Simulation summary

compound	symmetry	system	experimental value	method	remark	result
CaMgS2	P4/mmm	-	-	HSE06	-	calculated electronic band gap 3.15 eV
Zn2ScNO2	Cmc2_1, No. 36	-	-	PBE0	-	average volume per atom 12.5 Å^3/atom
NaSrAlH6	F-43m, No. 216	-	-	RPA@r2SCAN	-	formation energy -0.39 eV/atom
ZrTiSe2Te2	P3m1, No. 156	-	-	rVV10	-	average DOS within approximately ±0.2 eV of the Fermi level 0.381 states/eV per atom
TaNb5C3	R3, No. 146	-	-	MS0	doubtful: it includes the strain energy of another functional's geometry	formation energy -0.50 eV/atom
Ca2SnO4	Pbam, No. 55	under 9 GPa	Ca2SnO4 (Pbam) at ambient pressure: volume 13.02 Å³/atom (diffraction)	HSE06	-	average volume per atom 12.2 Å^3/atom
La2Te3	R-3c, No. 167	-	-	PBEsol	-	average volume per atom 39.8 Å^3/atom
TaRhAl	Imma	-	-	MACE-MPA-0 (machine-learned potential)	-	modulus of rigidity (Hill average) 94.70 GPa; Young's modulus E in the Hill approximation 249.1 GPa; ν_VRH 0.315; longitudinal wave speed c_L in a polycrystal 5.598 km s⁻¹; transverse sound velocity v_t of the polycrystalline aggregate 2.909 km s⁻¹; Debye temperature from elastic constants 389.8 K
Bi2O2S	Pnnm, No. 58	under 4 GPa	-	r2SCAN	-	highest Γ-point phonon frequency of the simulation cell 552.0 1/cm
Si3C	P6_3mc, No. 186	-	-	OFR2	-	average DOS within approximately ±0.2 eV of the Fermi level 0.146 states/eV per atom
HfZrPd4	Cmmm, No. 65	-	-	TM	-	average DOS within approximately ±0.4 eV of the Fermi level 0.560 states/eV per atom
B4N2PAs	R3m, No. 160	-	-	SevenNet-l3i5 (machine-learned potential)	doubtful: it relaxed to a cell whose proportions differ from the given one's by over 8%	lowest zone-centre optic mode frequency (negative when imaginary) 137.0 1/cm